Calculated properties

* monoclinic SbScSeSTe in Cm: r2SCAN+D3(BJ) ρ_calc 4.996 g/cc, mean nearest-neighbour (NN) spacing 2.667 angstrom, unit-cell parameter a 19.37 angstrom, lattice constant b 3.915 angstrom, lattice constant c 7.135 angstrom, angle β between the conventional lattice vectors a and c 95.04 degrees
* orthorhombic SrAg2GaSn in Imm2: r2SCAN density of states N(E) averaged over approximately EF ± 0.2 eV 0.451 states/eV per atom, VRH shear modulus G 22.65 GPa, Young's modulus E in the Hill approximation 60.19 GPa, Voigt-Reuss-Hill Poisson ratio ν_VRH 0.329, isotropic aggregate VP 3.573 km s⁻¹, polycrystalline shear wave velocity 1.806 km s⁻¹
* trigonal PbCdSSe in P3m1: PET-OMAD-S (machine-learned potential) VRH shear modulus G 16.45 GPa, Young's modulus E in the Hill approximation 44.02 GPa, C11 71.18 GPa, C12 31.49 GPa, C13 32.95 GPa, C33 70.87 GPa
* tetragonal Cu2ZnZrSe4 in I-4: r2SCAN formation enthalpy -0.8 eV/atom
* cubic IrRhZnSi in F-43m: r2SCAN formation enthalpy -0.6 eV/atom
* cubic Ba2MnTeO6 in Fm-3m, +1.5% biaxial strain parallel to (001): r2SCAN (remark: not the ground state) total magnetic moment per atom 0.5 μB/atom
* YPdAs in F-43m: EV93 hole eff. mass (directional harmonic avg.) 0.123 m₀
* monoclinic TlVBr6 in C2/m: vdW-DF-cx (remark: doubtful: it includes the strain energy of another functional's geometry) formation enthalpy -0.9 eV/atom
* Rb2LiAlF6 in P-3m1: HSE06 cell volume per atom 15 A^3/atom
* NbP2 in Immm: PET-OMat-S (machine-learned potential) cell volume per atom 16 A^3/atom
* CdZnSi2SbP3 in P1: LDA (remark: without LO-TO splitting) top zone-centre optical mode 475 cm⁻¹
* monoclinic BaSrAu4Ag2Zn4 in C2/m: LDA (remark: doubtful: it includes the strain energy of another functional's geometry) formation enthalpy -0.4 eV/atom
* hexagonal Ti4AuC2Sb in P-6m2: vdW-DF-cx density of states N(E) averaged over approximately EF ± 0.2 eV 0.631 states/eV per atom
* cubic Ca3Ag in Pm-3m: LDA density of states N(E) averaged over approximately EF ± 0.2 eV 0.970 states/eV per atom, mean magnitude of the group velocity on the Fermi surface 2.867 10⁵ m/s
* rhombohedral HgCdSTe in R3m: PBEsol cell volume per atom 30 A^3/atom
* tetragonal MgAlGaSnAs4 in I-4, under 2 GPa pressure: r2SCAN cell volume per atom 24 A^3/atom
* hexagonal Ta2W3N5 in P-6m2: PET-OMat-S (machine-learned potential) (remark: without LO-TO splitting) top zone-centre optical mode 490 cm⁻¹
* cubic Rh7Ga in Fm-3m, uniaxial [001] strain of +0.8%: r2SCAN cell volume per atom 14 A^3/atom
* tetragonal In4GaP4As in I-4m2, under 2 GPa pressure: r2SCAN+D3(BJ)-ATM cell volume per atom 24 A^3/atom
* SrB2PtO6 in R-3, at 6 GPa: r2SCAN relative change in volume ΔV/V0 -4.360 %
* tetragonal Ta3PdZn2 in P4/mmm: r2SCAN+D3(BJ)-ATM cell volume per atom 16 A^3/atom
* Cu2ZnSnS4 in I-42m, +3% uniaxial strain along [100]: PBEsol cell volume per atom 20 A^3/atom; vs experiment: unstrained Cu2ZnSnS4 (I-4): volume = 20.02 Å³/atom (293 K, diffraction)
* β-BaHfP2O8: MACE-MPA-0 (machine-learned potential) cell volume per atom 16 A^3/atom
* monoclinic Bi2InTeSe3Cl in Cm: PBEsol (remark: doubtful) ⟨ε∞⟩ 13.93, n∞ (orientational average) 3.732